Crystal, Space group, measured, Functional, Remark, Formation energy [eV per atom]
BeCd2ZnS4 (beryllium cadmium zinc sulfide), R3m, -, SOGGA, -, -0.65
Cl2I2PbSn, P-1, -, DFT-LDA, doubtful: it includes the strain energy of another functional's geometry, -1.02
TiRhCu2 intermetallic, I4/mmm, -, r²SCAN+rVV10, -, -0.42
FLiO3Te, C2/m, -, r2SCAN meta-GGA, doubtful: it includes the strain energy of another functional's geometry, -1.47
Cd3HgS2Se2, Pmm2, -, HSE06 hybrid DFT, -, -0.65
Ba4BiSb3O10, P1, -, r2SCAN meta-GGA, -, -2.20
Li2RuCl6 (lithium ruthenium chloride), R-3, -, rVV10, -, -1.32
Hg4S2SeTe, Cm, -, MS0, doubtful: it includes the strain energy of another functional's geometry, -0.02
Au3Ca6Pd2Sb, Immm, -, AM05, doubtful: it includes the strain energy of another functional's geometry, -0.70
Hg4SSeTe2, Amm2, -, HSE06 hybrid DFT, -, -0.25
ScTa3Zr2, P-62m, -, r2SCAN meta-GGA, -, 0.25
HgNSY, R-3m, -, optB86b-vdW, doubtful: it includes the strain energy of another functional's geometry, -0.65
NbMoAl10 intermetallic, P312, -, r2SCAN meta-GGA, -, -0.26
Ta3Ru4Cu, Pmmm, -, PET-MAD-S 1.6 (machine-learned potential), -, -0.35
AlAs3CdGeInSb, P1, -, OFR2, -, -0.21
STeTi, P-6m2, -, rVV10, -, -0.86
LiCdSBr, P3m1, -, r2SCAN meta-GGA, -, -1.28
C2SSbZr4, P-6m2, -, r2SCAN meta-GGA, -, -1.26
Sn8CSi, I-4, -, DFT (PBEsol), -, 0.25
Zr2Al3 intermetallic, P4/m, "Zr2Al3 (orthorhombic Zr2Al3 type (oF40), Fdd2): formation enthalpy -298 kJ/mol (298 K, solution calorimetry in liquid Al)", DFT (PBEsol), -, -0.50
TiIr intermetallic, Cmcm, -, HSE06 hybrid DFT, -, -1.04
Al2Ca2Ga4MgZn, C222, -, HSE06 hybrid DFT, -, -0.38
HfVSe4 (hafnium vanadium selenide), P2/m, -, SevenNet-0 (machine-learned potential), doubtful: it includes the strain energy of another functional's geometry, -0.98
Bi3SbSe2Te4, R3m, -, PET-OMat-S+D3(BJ) (machine-learned potential), -, -0.24
Sb3SiTi2, P-4m2, -, HSE06 hybrid DFT, doubtful: it includes the strain energy of another functional's geometry, -0.42
Ag3PdCu2Sn2 intermetallic, Amm2, -, HSE06 hybrid DFT, -, -0.11
AgGaSSe, I2_12_12_1, -, r²SCAN+SOC, -, -0.59
Hf2Se4Te2Zr, P3m1, -, DFT-LDA, doubtful: it includes the strain energy of another functional's geometry, -1.15
Ti2SnO6 (titanium tin oxide), Ima2, -, MS0, doubtful: it includes the strain energy of another functional's geometry, -2.57
Y2GaTe, R-3m, -, DFT (PBEsol), -, -1.00
In4S3Se, Pm, -, SevenNet-0+D3(BJ) (machine-learned potential), -, -0.57
Li2Cd2PBi, R3m, -, HSE06 hybrid DFT, doubtful: it includes the strain energy of another functional's geometry, -0.39